Simulation summary

Formula, Symmetry, System, Theory, Remark, Result, experimental value
BiCdS2Br, "C2/m, no. 12", "neutral bismuth vacancy, 30-atom supercell", r²SCAN, -, average outward breathing displacement of the defect's nearest neighbours 0.084 Å; maximum host-atom displacement 0.751 Å, -
Al3Ga3P5As, "P1, no. 1", "neutral phosphorus interstitial, 24-atom supercell, referenced to the pure elements", MACE-MPA-0 (machine-learned potential), -, defect formation energy 2.89 eV, -
Fe7Co5Pt2, Cmmm, -, GGA-PBE, -, formation energy -0.04 eV atom⁻¹, -
CdZnSSe, P3m1, "neutral Se-on-S antisite, under -1.5% of biaxial strain in the (0001) plane (on the ordered crystal's own axes), 36-atom cell", LDA, -, average outward breathing displacement of the defect's nearest neighbours 0.088 Å; maximum host-atom displacement 0.089 Å, -
Se, "P3121, no. 152", "substitutional bromine atom, on 1 of 27 sublattice sites", PET-OMAD-S+D3(BJ) (machine-learned potential), -, substitution energy 0.02 eV, -
TaNbN2, Imm2, "B substituting for N (next to 4 Nb and 2 Ta), 12.5% B", AM05, doubtful, electronic density of states near the Fermi level (within about 0.4 eV) 0.349 states/eV per atom, -
AlIn2PAs2, "Imm2, no. 44", -, GGA-PBEsol, without LO-TO splitting, maximum zone-center phonon frequency (no LO-TO splitting) 383 1/cm, -
Al2Ru4NbTi, "P4/mmm, no. 123", -, GGA-PBEsol, -, electronic density of states near the Fermi level (within about 0.4 eV) 0.622 states/eV per atom, -
FeMg2SrH8, "P-3m1, no. 164", "(10-10) face, 7.8 Å thick", HSE, doubtful, valence band maximum below the vacuum level 5.42 eV, -
Nb3TaP4, "Cm, no. 8", -, GGA-PBEsol, -, average volume per atom 15.5 Å³/atom, -
InNa, "Pm-3m, no. 221", "(110) face, 8.0 Å thick", PET-OMAD-S (machine-learned potential), -, surface energy 0.37 J m-2, -
sulvanite NbCu3S4, -, "iridium on the niobium site, on 1 of 4 sublattice sites", HSEsol, -, calculated largest eigenvalue gap in the neighborhood of the Fermi level 1.295 eV; calculated electronic gap between occupied and empty levels 1.295 eV, -
Janus SnSSe, "P3m1, no. 156", "sheet, 3-layer slab", r2SCAN+D3(BJ), -, calculated band-gap energy 0.93 eV, "SnSSe (alloy, P-3m1): band gap = 1.59 eV (nanostructure, diffuse reflectance)"
PbSeO3, P21/m, "sheet, 1 layer", PBE+rVV10L, -, electron affinity (EA) 2.42 eV, -
HfGe2SiO8, Pm, -, GGA-PBEsol, -, average volume per atom 9.7 Å³/atom, -
ZnHgCd3Te5, "Cm, no. 8", -, PET-OMAD-S+D3(BJ) (machine-learned potential), -, lowest ω_opt(Γ) (< 0 if imaginary) 20.31 1/cm, -